Computed values

Task: estimate the r2SCAN+D3(BJ) result for AgCl [F4̄3m, cubic].
Answer: average electronic part of the relative permittivity 3.565, n∞ (orientational average) 1.888 and ne − no 0.000
When AgCl (NaCl type, Fm-3m) is measured, the electronic permittivity is 4.01. When AgCl (phase not stated) is measured, the refractive index is 2.071 (at 589 nm, made by fusion).

Task: estimate the HSE06 result for a 2D form of In₃Sb₃SeS₂Te₆ (remark: doubtful).
Answer: E_vac − E_VBM 5.99 eV

Q: What does SevenNet-0 (machine-learned potential) give for a neutral N vacancy (site 6 of 6) in Zr₂HfN₃ [Cm, monoclinic] (36-atom cell, chemical potentials of the pure elements)?
A: The energy of formation is 3.23 eV.

Task: estimate the PBE result for an In-on-Mg substitution in C15b Ni₄MgCa (1 out of 4) (remark: doubtful: it includes the strain energy of another functional's geometry).
Answer: ΔE_sub -0.26 eV

Q: What does PET-OMAD-S (machine-learned potential) give for 2H-TaS₂ (remark: doubtful: it includes the strain energy of another functional's geometry)?
A: The ΔHf is -1.12 eV per atom.
In experiments on TaS2 (P63/mmc), the formation enthalpy is -354 kJ/mol (powder, Kubaschewski's thermochemical tables).

Q: What does PET-OMat-S+D3(BJ) (machine-learned potential) give for TiBrCl [P4/nmm, tetragonal]?
A: The volume per atom is 21.7 Å³/atom.

Q: What does MACE-MPA-0 (machine-learned potential) give for a neutral Ti vacancy in FeB-type TiSi (Ti-rich environment, 32 atoms per supercell)?
A: The energy of formation is 3.01 eV.

Q: What does PBEsol give for CsCNO [Pnma, orthorhombic]?
A: The ΔHf is -1.01 eV per atom.

Task: estimate the PBEsol result for a (010)-oriented Ti₃ZrN₄ surface [C2/m, monoclinic] (thickness t = 4.6 Å).
Answer: calculated electronic band gap 0.00 eV

Task: estimate the PBE result for a 2D form of MoTaS₄ [Pmmn, orthorhombic] (layer number N = 1) (remark: doubtful: it includes the strain energy of another functional's geometry).
Answer: ΔHf -1.02 eV per atom

Q: What does PBEsol give for the (11-20) surface of CuPt-ordered Ga2AsSb [R3m] (4.2 Å film)?
A: The electron affinity (EA) is 3.83 eV.

Task: estimate the PBE result for a (110)-oriented NbHfC₂ surface [P4/mmm, tetragonal] (thickness t = 6.9 Å).
Answer: vacuum work function 3.37 eV

Q: What does PBE give for a N-on-O substitution (site 2 of 3) in Ta₂O₅ [Cmmm, orthorhombic] (20% N doping) (remark: doubtful: the moment doesn't fit the electron count, so bands are partly filled on this k-mesh)?
A: The total spin moment per cell is 0.837 μ_B and the largest single-site spin moment (m_max) is 0.393 μ_B.

Task: estimate the PBEsol result for a (111)-oriented bcc Fe surface [Im3̄m, cubic] (thickness t = 9.8 Å).
Answer: D(E) averaged from about 0.2 eV below to about 0.2 eV above EF 1.161 states/eV per atom, degree of spin polarisation around EF 3.69 % and largest single-site spin moment (m_max) 2.855 μ_B

Task: estimate the PBEsol result for a (112̄0)-oriented PdTeSe surface [P3m1, trigonal] (thickness t = 9.7 Å).
Answer: vacuum work function 4.63 eV

Q: What does PBE0@PBE give for an Ag-on-Si substitution (site 2 of 3) in SiO₂ [C2, monoclinic] (1 out of 8)?
A: The calculated maximum gap around the Fermi energy is 3.652 eV, the calculated energy gap between occupied and unoccupied states is 1.528 eV, the total spin moment per cell is 1 μ_B and the largest single-site spin moment (m_max) is 0.160 μ_B.
When undoped SiO2 (quartz, P3121) is measured, the band gap is 9.0 eV (approximate).